Calculated properties

compound & space group & case & functional & remark & result & experiment \\
\hline
monoclinic zirconium(IV) oxide & - & - & r2SCAN+D3(BJ)-ATM & - & cell volume per atom 12 Å³/atom & volume 11.72 Å³/atom (diffraction) \\
hexagonal Gd2O3 & P-3m1 & - & PBE0 & - & calculated VBM–CBM gap 6.3 eV & Gd2O3 (Ia-3): band gap 5.3 eV (approximate) \\
IrPdGe & P4/nmm & - & DFT (PBEsol) & - & calculated VBM–CBM gap 0.0 eV & - \\
Pt$_2$SeTe$_3$ & Pm & - & DFT (r2SCAN) & - & calculated VBM–CBM gap 0.0 eV & - \\
zirconium tantalum aluminum carbide Zr$_3$Ta$_3$Al$_2$C$_4$ & P3m1 & - & MACE-MPA-0 (machine-learned potential) & - & compression modulus 192 GPa & - \\
monoclinic WO3 & P21/c & +2% biaxial strain in the (001) plane, other dimensions held & CHGNet 0.3.0 (machine-learned potential) & doubtful & strain energy per atom 11.74 meV/atom; mean in-plane stress σ$_∥$ (positive = tensile) 5.997 GPa & - \\
intermetallic VPtNi & Imm2 & - & DFT (LDA) & - & cell volume per atom 12 Å³/atom & - \\
strontium lead tin oxide SrPbSn$_2$O$_6$ & I$\bar{4}$2m & uniaxial strain ε = -0.5% along [110] & DFT (PBE) & - & cell volume per atom 14 Å³/atom & - \\
ClCoN$_2$Zr & F222 & - & SevenNet-l3i5 (machine-learned potential) & doubtful & cell volume per atom 15 Å³/atom & - \\
iron cobalt nickel boride FeCoNi$_2$B$_4$ & Pmm2 & 20% unlike-species pairs, Pmm2 ordering & MACE-MPA-0 (machine-learned potential) & - & cell volume per atom 8 Å³/atom & - \\
Be$_2$GeLiSi & P4/nmm & under biaxial strain of -1.5% in the (001) plane & DFT (PBEsol) & doubtful & electronic DOS in a window of about ±0.2 eV centered on the Fermi energy 0.205 states/eV per atom & - \\
tantalum tin sulfide TaSnS$_4$ & - & free-standing 2D crystal, uniaxial ΔL/L$_0$ = +1.5% along the in-plane direction orthogonal to a shortest lattice vector & DFT (LDA) & - & calculated VBM–CBM gap 0.0 eV & - \\
magnesium gallium oxide Mg$_2$Ga$_2$O$_5$ & P2$_1$/m & - & DFT (PBE) & - & cell volume per atom 12 Å³/atom & - \\
hafnium tungsten oxide HfWO$_5$ & I4mm & at 20 GPa & optB88-vdW & - & calculated VBM–CBM gap 1.5 eV & - \\
2H-stannic sulfide & - & under biaxial strain of -2.4% in the (0001) plane & PET-OMAD-S+D3(BJ) (machine-learned potential) & - & cell volume per atom 21 Å³/atom & - \\
alpha-germanium(II) telluride & - & at 1 GPa & DFT (PBE) & - & unit-cell parameter a 4.195 Å; cell parameter along the c axis 10.68 Å; calculated density 6.128 g/cm^3; average distance from each atom to its closest neighbor 2.841 Å; minimum distance from Ge to its nearest neighbors 2.841 Å; distance from germanium to the furthest atom in its first coordination sphere 2.841 Å & GeTe (R3m) at ambient pressure: density 6.14 g/cm³; GeTe (rhombohedral distorted rocksalt, R3m) at ambient pressure: a = 4.165, c = 10.67 Å (309 K, hexagonal setting, neutron powder diffraction) \\